Calculated properties

Crystal, Symmetry, Case, Method, Remark, Result, lab value
alpha-cesium tetraiodocadmate, "P2₁/m, no. 11", -, r2SCAN, -, average volume per atom 50.6 Å³ per atom, "volume = 48.66 Å³/atom (295 K, diffraction)"
MgVCo₄Ga₂, "P4/mmm, no. 123", -, OFR2, -, magnetic moment 0.15 μB/atom, -
cinnabar-type cadmium telluride, -, -, WC, -, lowest photon energy hν with α ≥ 10 μm⁻¹ 2.068 eV; reflectance at 589 nm 43.77 %; n(589 nm) 4.843; imaginary refractive index (589 nm) 0.558; n(193 nm) 1.084; imaginary refractive index (193 nm) 1.956, CdTe (F-43m): refractive index = 2.6 (at 10000 nm)
potassium cyanide (KCN), "Cc, no. 9", at a pressure of 0.5 GPa, PBEsol, -, average volume per atom 21.6 Å³ per atom, -
Mn₂Ru₅RhGa₄, "Cm, no. 8", -, r2SCAN, not the ground state, average volume per atom 13.4 Å³ per atom, -
Fe₆PtNi₂, "P-3m1, no. 164", -, PET-OMat-S (machine-learned potential), without LO-TO splitting, maximum zone-center phonon frequency (no LO-TO splitting) 295 cm⁻¹, -
GdPd₂Sn₃, "Pbcm, no. 57", -, PBE+U, -, magnetic moment 0.00 μB/atom, -
NaBeAs, P63/mmc, -, PBEsol, -, lowest Γ-point phonon frequency excluding acoustic modes (imaginary reported as negative) 67.01 cm⁻¹; mean electronic dielectric constant ε∞ 8.366; direction-averaged n(0) 2.892, -